## antifluorite Mg2Pb
MACE-MPA-0 (a learned potential that was trained on PBE), at its own relaxed structure and not DFT's results
heat of formation: 0.0 eV atom⁻¹
experiment: formation enthalpy -52.72 kJ/mol (antifluorite, 300 K)

## Bi4Pb7Se13 [No. 12]
rev-vdW-DF2 results
unit cell dimension a: 14.174 angstrom
b: 4.250 angstrom
c: 23.701 angstrom
β: 96.79 deg
experiment: a = 13.991, b = 4.262, c = 23.432 Å (300 K, on the paper's own axes)

## CuSCN [Pbca]
SCAN results
cell volume per atom: 16 Å³ per atom
experiment: volume 16.53 Å³/atom (diffraction)

## L12 Fe3Pt [No. 221]
HSE06 results
net spin moment: 2.5 μB/atom
experiment: saturation moment per atom 2.2 μB (Cu3Au (L1_2) type, ordered, extrapolated to 0 K, magnetization)

## Ba3V4O13 [C2/c]
B3LYP results
remark: it relaxed far from the starting structure
theoretical smallest direct band-gap energy Eg,dir: 4.91 eV

## CeCoIn5 [No. 123]
rev-vdW-DF2 results
spin contribution to the Ce magnetic moment: 0.76 μB
spin contribution to the Co magnetic moment: 0.01 μB

## sanmartinite (O4WZn)
r2SCAN+rVV10 results
remark: the highest of several in any direction
longitudinal optical phonon frequency at the Γ point: 901 cm⁻¹

## Ge3Ta5 [No. 140]
OFR2 results
heat of formation: -0.4 eV atom⁻¹

## Ag2KPS4 [No. 121]
PBE0 results
unit cell dimension a: 6.619 angstrom
c: 8.452 angstrom
experiment: a = 6.598, c = 8.155 Å (single crystal, 293 K, single-crystal X-ray diffraction)

## xenotime O4PY
PBE0 results
theoretical smallest direct band-gap energy Eg,dir: 8.82 eV
experiment: band gap 8.1 eV

## orthorhombic perovskite O3SrZr [No. 62]
rVV10 results
heat of formation: -3.5 eV atom⁻¹
experiment: formation enthalpy -1767.3 kJ/mol (298 K)

## Eu3S4 [No. 220]
vdW-DF2 results
cell volume per atom: 25 Å³ per atom
experiment: volume 20.52 Å³/atom (diffraction)

## CsO6ScSe2 [No. 62]
revPBE+D3 results
cell volume per atom: 18 Å³ per atom
experiment: volume 17.12 Å³/atom (298 K, diffraction)

## Ba3V2O8 [R-3m]
LDA results
remark: without LO-TO splitting
highest optical phonon frequency at Γ: 877 cm⁻¹

## full-Heusler Ni2SnZr
rev-vdW-DF2 results
unit cell dimension a: 6.277 angstrom
experiment: a = 6.27 Å (MnCu2Al type (Heusler), X-ray powder diffraction)

## CoNb2O6 [Pbcn]
B3LYP results
cell volume per atom: 12 Å³ per atom
experiment: volume 11.32 Å³/atom (diffraction)